TlIn5S7 (P21/m): calculated and measured properties

### Volume
| source | value | notes |
|---|---|---|
| r²SCAN | 23.66 Å³/atom | calculated |
| r²SCAN+rVV10 | 23.14 Å³/atom | calculated |
| measured | 23.05 Å³/atom | diffraction |